Calculated properties

LaVB2 (Pnma)
functional: GGA-PBE
largest spin moment on one atom: 0.000 μB

VMoTe4 (P-6m2, no. 187)
functional: r2SCAN+rVV10
largest spin moment on one atom: 1.208 μB

MnZnTe2 (R3m, no. 160)
functional: DFT-LDA
remark: not the ground state
largest spin moment on one atom: 4.580 μB

CuZrTeO6 (P42nm, no. 102)
functional: GGA-PBEsol
largest spin moment on one atom: 0.627 μB

LiErSe2 (R-3m, no. 166), under biaxial strain of -1.2% in the (0001) plane
functional: PBE+U
largest spin moment on one atom: 2.995 μB

Fe22InC6 (Fm-3m, no. 225)
functional: GGA-PBE
largest spin moment on one atom: 2.880 μB

Mn2CrO4 (Cc, no. 9)
functional: PBE+U
largest spin moment on one atom: 4.560 μB

InCrO3 (R3c), -1% biaxial strain in the (10-10) plane
functional: vdW-DF2
largest spin moment on one atom: 2.799 μB
lab value: unstrained InCrO3 (Pnma): ordered moment = 2.5 μB (for Cr, 1.5 K, neutron powder diffraction)

Zn2NiO3 (P-3m1), on the lattice of Mn2NiO3
functional: r²SCAN
largest spin moment on one atom: 1.645 μB

Cd2MnS2Se (P3m1, no. 156), cell parameters taken from Cd2ZnS2Se
functional: GGA-PBE
largest spin moment on one atom: 4.323 μB

CoC2N2S2, nanosheet, +2% equibiaxial in-plane strain
functional: DFT-LDA
largest spin moment on one atom: 0.722 μB
energy relative to the unstrained cell: 5.338 meV/atom
mean in-plane stress, positive in tension: 1.768 N/m

V2GeO4F2 (Pnma, no. 62), under biaxial strain of +1% in the (100) plane
functional: GGA-PBEsol
largest spin moment on one atom: 1.459 μB
energy relative to the unstrained cell: 1.010 meV/atom
mean in-plane stress, positive in tension: 1.384 GPa

Ge2V2Te5 (P-3m1, no. 164), ordering with P-3m1 symmetry, 43% of pairs unlike
functional: vdW-DF-C09
largest spin moment on one atom: 2.459 μB

CuFePt2F12 (P-1, no. 2), under uniaxial strain of -0.75% in the [100] direction
functional: AM05
largest spin moment on one atom: 3.903 μB

CoNiF4 (Cmmm, no. 65), under biaxial strain of +1.2% in the (001) plane
functional: mBJ
largest spin moment on one atom: 2.855 μB

CoCr2O4 (F-43m), -2.25% biaxial strain in the (111) plane
functional: SCAN
largest spin moment on one atom: 2.859 μB